First-principles data

With GGA-PBEsol, we obtain for TiZrHfN3 (space group P3m1) a formation enthalpy of -1.94 eV atom⁻¹.
Calculations on D022 Ni3V (space group I4/mmm) with GGA-PBE yield a volume of 11.2 Å^3/atom. In the lab, it shows a volume of 11.31 Å³/atom (diffraction).